formula  space group  case  theory  volume per atom [Å3/atom]  expt.
monoclinic NaCO2  P21/c, No. 14  -0.5% uniaxial strain along [010]  DFT-PBEsol  11.8  unstrained NaCO2 (P21/c): volume 11.92 Å³/atom (295 K, diffraction)